r²SCAN gives BaFeMnP₂ (100) (space group I-4m2) (7.6 Å film) a density of states within about 0.2 eV of the Fermi level of 0.390 states/eV per atom, a spin polarisation near the Fermi level of 52.36 % and a largest spin moment on one atom of 3.147 μB.
GGA-PBEsol predicts that a neutral Zr vacancy (site 2 of 2) in Zr3Cr2N5 (space group C2/m) (30-atom cell) has a density of states within about 0.4 eV of the Fermi level of 0.246 states/eV per atom, a spin polarisation near the Fermi level of -20.73 %, a net spin moment of the cell of 13.59 μB and a largest spin moment on one atom of 2.104 μB.
HSE06 predicts that Cd₃PbSe₄ (space group I-42m) has a volume of 32 Å³/atom.
SevenNet-l3i5 (machine-learned potential) predicts that Pt₄S₃Se (space group Pm-3m) has a bulk modulus of 136 GPa.
r²SCAN gives a neutral S vacancy (site 7 of 8) in NbWS4 (space group R3m) (36-atom cell) a density of states within about 0.4 eV of the Fermi level of 0.380 states/eV per atom.
r²SCAN gives neutral antisite Sn on the Zn sublattice in BaCaSn₂Zn₂ (space group P-3m1) (24-atom cell) a mean outward shift of the defect site's first shell of neighbours of 0.093 Å and a largest shift of a host atom of 0.259 Å.
MACE-MPA-0 (machine-learned potential) gives the (010) surface of Cu4ZnAl (space group C2/m) (3.5 Å film) a surface energy of 1.4 J/m2.
GGA-PBEsol gives Mg₃N₄SnSr (010) (space group Cm) (6.9 Å film) an electron affinity of 3.7 eV.
LAK predicts that As replacing P in CNb₂P (space group P6₃/mmc) (25% As) has a density of states within about 0.4 eV of the Fermi level of 0.330 states/eV per atom.
HSE06 predicts that Mg2Zn5STe6 (space group R3m) has a theoretical widest gap near the Fermi level of 1.404 eV and a theoretical gap between filled and empty levels of 1.404 eV.
r2SCAN+D3(BJ) predicts that cadmium cyanamide (CdCN₂) (space group R-3m) has a volume of 13 Å³/atom. In the lab, it shows a volume of 13.10 Å³/atom (diffraction).
GGA-PBEsol gives CsK₄S₄Tl₃ (space group Pm) a formation energy of -0.8 eV/atom.